crystal	space group	case	theory	calculated minimum direct energy gap [eV]	experimental value
Bi$_3$AsS$_3$(010) surface	P2$_1$/m	t$_{film}$ = 6.2 Å	r²SCAN	0.315	-
SnGe$_2$Si$_2$	C2/m	-	GLLB-SC	0.427	-
W3MoS4Te4	Cm	-	optB88-vdW	1.087	-
CdZn$_3$S$_4$(11$\bar{2}$0) surface	R3m	t$_{film}$ = 9.6 Å	r²SCAN	2.635	Cd0.25Zn0.75S (alloy, P63mc): band gap = 3.2 eV (film, optical absorption)
Rb$_3$CoH$_6$(110) surface	Fm$\bar{3}$m	t$_{film}$ = 11.9 Å	LDA	0.874	-
Mg$_2$CdZnSe$_4$(11$\bar{2}$0) surface	P3m1	t$_{film}$ = 10.4 Å	HSE06	2.909	-
BaCuPS$_4$(100) surface	I$\bar{4}$	t$_{film}$ = 6.8 Å	HSE06	3.615	-
Gd2S3-type yttrium sesquioxide(001) surface	Pnma	t$_{film}$ = 19.2 Å	r2SCAN+rVV10	2.684	bulk Y2O3 (bixbyite, Ia-3): band gap = 5.5 eV